DFT results

r²SCAN+D4 run on monoclinic BrF2Sb (P2_1, monoclinic) finished: formation energy = -1.9 eV atom⁻¹
HSE run on tetragonal barium magnesium gallium nitride (BaMg2Ga2N4) (P4/m, tetragonal) finished: calculated bandgap energy = 2.9 eV
r²SCAN run on orthorhombic B10C3Gd2Hf5 (Cmmm, orthorhombic) finished: calculated bandgap energy = 0.0 eV
HSE run on tetragonal sodium molybdenum bromide (NaMoBr4) (I4_1md, tetragonal) finished: calculated min. direct gap = 2.54 eV
r²SCAN run on orthorhombic cesium potassium lanthanum arsenide (Cs2KLaAs2) (Ibam, orthorhombic) finished: total magnetic moment per atom = 0.0 μ_B/atom
r²SCAN+U run on rhombohedral CrF3O3Te (R3, rhombohedral) finished: shear modulus G = 60 GPa, E = 138 GPa
r²SCAN+U run on rhombohedral indium gallium oxide (InGaO3) (R3c, rhombohedral), no spin finished: formation energy = -2.0 eV atom⁻¹
r²SCAN run on monoclinic As2O8RbV (C2/m, monoclinic) finished: ρ = 3.73 g/cc, energy relative to competing phases = 56 meV/atom, crystal binding energy relative to isolated atoms = 4.57 eV atom⁻¹
r²SCAN run on cubic Li-Mn-Ni-Sn compound Li5Mn4Ni3Sn4 (P-43m, cubic) finished: ρ = 6.36 g/cc, energy relative to competing phases = 43 meV/atom, crystal binding energy relative to isolated atoms = 3.26 eV atom⁻¹, total density of states (TDOS) at E_F = 0.17 per eV per atom
r²SCAN run on orthorhombic Gd-Pt-Al compound GdPtAl2 (Cmcm, orthorhombic) (remark: the magnetic order is undecided) finished: maximum on-site magnetic moment = 7.10 Bohr magnetons, magnetization = 0.00 T, abs((N_↑ − N_↓)/(N_↑ + N_↓)) at E_F = 0.0 %, energy advantage of parallel spin alignment over the best alternative arrangement = -1 meV per magnetic atom
r²SCAN run on orthorhombic barium gadolinium lutetium oxide (BaGdLuO4) (Cmcm, orthorhombic) finished: total magnetic moment per atom = 0.0 μ_B/atom
r²SCAN run on hexagonal Th-Pd-Ga compound ThPdGa (P-62m, hexagonal) finished: formation energy = -0.9 eV atom⁻¹
r²SCAN+rVV10 run on orthorhombic rubidium sulfide (RbS) (Pbam, orthorhombic) finished: V/N = 29 Å³ per atom [expt.: RbS (R-3m): volume = 39.38 Å³/atom (diffraction)]
r²SCAN run on tetragonal cesium mercury fluoride (CsHgF3) (P4/mmm, tetragonal) finished: ρ = 6.68 g/cc, energy relative to competing phases = 46 meV/atom, crystal binding energy relative to isolated atoms = 2.91 eV atom⁻¹
r²SCAN+rVV10 run on monoclinic lutetium yttrium telluride (Lu3YTe6) (C2/m, monoclinic) finished: ρ = 6.91 g/cc, energy relative to competing phases = 53 meV/atom, crystal binding energy relative to isolated atoms = 4.84 eV atom⁻¹
r²SCAN run on rhombohedral O7P2Re (R-3, rhombohedral) finished: total magnetic moment per atom = 0.0 μ_B/atom
r²SCAN run on tetragonal lutetium uranium nitride (LuU2N3) (I4/mmm, tetragonal) (remark: the magnetic order is undecided) finished: maximum on-site magnetic moment = 1.46 Bohr magnetons, magnetization = 0.00 T, abs((N_↑ − N_↓)/(N_↑ + N_↓)) at E_F = 0.0 %, energy advantage of parallel spin alignment over the best alternative arrangement = -1 meV per magnetic atom
r²SCAN run on orthorhombic potassium thorium fluoride (KThF5) (P2_12_12_1, orthorhombic) finished: V/N = 15 Å³ per atom
an optimally tuned hybrid with spin-orbit coupling run on glaserite-type K3O8V2Y finished: calculated bandgap energy = 6.0 eV
r²SCAN run on monoclinic AsO6Rb2V (C2, monoclinic) finished: calculated min. direct gap = 3.51 eV
r²SCAN+rVV10 run on monoclinic lithium iron bromide (LiFeBr4) (P2_1/c, monoclinic) finished: total magnetic moment per atom = 0.0 μ_B/atom
r²SCANh run on Sr2SnSiO6 (Fm-3m) finished: V/N = 11 Å³ per atom
r²SCAN+U run on tetragonal strontium yttrium iron oxide (Sr2YFe3O8) (P4/mmm, tetragonal) finished: ρ = 5.31 g/cc, energy relative to competing phases = -6 meV/atom
r²SCAN+rVV10 run on cubic potassium osmium oxide (KOsO3) (Fd-3m, cubic) finished: maximum on-site magnetic moment = 1.08 Bohr magnetons, magnetization = 0.00 T, energy advantage of parallel spin alignment over the best alternative arrangement = -202 meV per magnetic atom